With DFT-PBEsol, we obtain for CoGeTi in P-62m, hexagonal (+0.75% (0001) biaxial strain) a magnetic moment of 0.0 μB/atom.

In the lab, CeGa2 (P6/mmm) shows a saturation moment per atom of 0.4667 μB. Calculations on CeGa2 in P6/mmm, hexagonal with DFT-PBEsol yield a magnetic moment of 0.2 μB/atom.